Computed values

When SrBiO2Br (Cmcm) is measured, the volume is 20.88 Å³/atom (diffraction). With r2SCAN+D3(BJ)-ATM, we obtain for SrBiO2Br (P21/m) a volume of 22.8 A^3/atom.
With rVV10, we obtain for TaS5 (P2_1/m, monoclinic) a density of states N(E) averaged over approximately EF ± 0.4 eV of 0.312 states/eV per atom, a modulus of rigidity (Hill average) of 15.55 GPa, a polycrystalline Young's modulus (Hill) of 40.44 GPa and a Poisson's ratio (Voigt–Reuss–Hill average) of 0.301.
With GGA-PBEsol, we obtain for Li incorporated on the Ga sublattice (site 1 of 5) in ZnIn4Ga5 (P1, triclinic) (site fraction 1/15) a unit-cell parameter a of 5.748 angstrom, a b lattice parameter of 6.515 angstrom, a cell parameter along the c axis of 6.790 angstrom, a mean distance between the dopant and its 10 nearest neighbours of 2.793 angstrom and a change in cell volume per atom of -0.582 %.
Calculations on a neutral vacancy on the O sublattice (next to 1 Fe) in Ba3FeO4 (R-3c, rhombohedral) (32-atom supercell) with GGA-PBEsol yield a total spin magnetic moment of the cell of 14 μ_B and a maximum site-projected spin moment of 2.986 μ_B.
Calculations on Rh incorporated on the Zn sublattice in zinc telluride (P6_422, hexagonal) (site fraction 1/12) with BEEF-vdW yield a total spin magnetic moment of the cell of 0.993 μ_B and a maximum site-projected spin moment of 0.539 μ_B.
Calculations on a neutral Hf-on-Si antisite in Sn2HfSiO6 (R3) (40-atom cell, from the pure elements) with rVV10 (remark: doubtful) yield an E_form of -2.37 eV.
With SevenNet-0+D3(BJ) (machine-learned potential), we obtain for LaFI2 (P6_3/mmc, hexagonal) a K0 of 20 GPa.
Calculations on H incorporated on the O sublattice in corundum-type vanadium sesquioxide (R-3c, rhombohedral) (doped with 8.33% hydrogen) with HSE yield a density of states N(E) averaged over approximately EF ± 0.4 eV of 0.005 states/eV per atom, a total spin magnetic moment of the cell of 17 μ_B and a maximum site-projected spin moment of 1.930 μ_B.
Calculations on the Pt7Ag5 (1 0 0) surface (P2/m, monoclinic) (film thickness 17.8 Å) with BLYP (remark: doubtful: it includes the strain energy of another functional's geometry) yield a surface energy per unit area of 1.00 J/m².
Calculations on a neutral Ga vacancy in ScPtGa (P-6m2) (36-atom cell) with r2SCAN+rVV10 (remark: doubtful: the cells may differ in a second way, such as a distortion that only some of them made, so their differences needn't come from the stated change) yield a density of states N(E) averaged over approximately EF ± 0.4 eV of 0.541 states/eV per atom.
Calculations on the (010) surface of Bi3PS3 (P21/m) (10.2 Å film) with DFT-LDA yield an E_vac − E_VBM of 4.79 eV.
With WC, we obtain for a neutral vacancy on the Br sublattice (site 2 of 3) in Na3VBr6 (C2, monoclinic) (supercell size: 30 atoms, reference: pure elements) (remark: doubtful: it includes the strain energy of another functional's geometry) an E_form of 1.96 eV.
With HSE, we obtain for the In3Ga2As4Sb (0 1 0) surface (Cm, monoclinic) (film thickness 6.4 Å) an E_vac − E_VBM of 5.28 eV.
Calculations on SrLiAgO2 (P-4m2, tetragonal) with SevenNet-0 (machine-learned potential) yield an enthalpy of formation of -1.58 eV/atom.
With r²SCAN, we obtain for the Co3AgCu2 (11-20) surface (P3m1, trigonal) (film thickness 5.1 Å) a ⟨dNN⟩ of 2.407 angstrom, an extent of the slab's atomic coordinates along the surface normal of 4.487 angstrom and a smallest interatomic separation of 2.301 angstrom.
With BEEF-vdW, we obtain for As incorporated on the Si sublattice in Co2AlSi2 (P-3m1, trigonal) (site fraction 1/18) an energy of substitution of 1.05 eV.
Calculations on the Sr3InO (11-20) surface (P6_3/mmc, hexagonal) (film thickness 10.9 Å) with GGA-PBEsol yield a surface energy per unit area of 0.74 J/m².
Calculations on Ti5Ni3 (Im-3m, cubic) with MACE-MPA-0 (machine-learned potential) yield an enthalpy of formation of -0.25 eV/atom.
With r²SCAN, we obtain for the neutral Pb self-interstitial in PbHgZn2Te4 (Pmm2, orthorhombic) (32-atom supercell) a computed largest spacing between adjacent energy levels near the Fermi level of 0.818 eV and a computed energy of the lowest unoccupied state relative to the highest occupied state of 0.818 eV.
With HSE, we obtain for the K3LaBr6 (11-20) surface (R-3, rhombohedral) (film thickness 16.5 Å) an E_vac − E_VBM of 7.00 eV.
In experiments on bulk BaMgF4 (Cmc21), the optical gap is 9.5 eV (absorption onset from transmission and excitation spectra). With HSE, we obtain for the (010) surface of BaMgF4 (Cmcm) (14.4 Å film) a computed energy gap of 8.70 eV.
With HSEsol, we obtain for a nanosheet of Ga6Te5Se (Cm, monoclinic) (number of layers: 2) a computed energy gap of 1.87 eV.
With BEEF-vdW, we obtain for Sb incorporated on the As sublattice (site 4 of 4) in GaAl4PAs4 (P1, triclinic) (site fraction 1/12) a computed largest spacing between adjacent energy levels near the Fermi level of 1.539 eV and a computed energy of the lowest unoccupied state relative to the highest occupied state of 1.539 eV.
With HSE, we obtain for Sc4ZnPt7 (P1, triclinic) (close dopant pair) (remark: doubtful: it includes the strain energy of another functional's geometry) an E_int of the pair (< 0 for attraction) of 0.585 eV.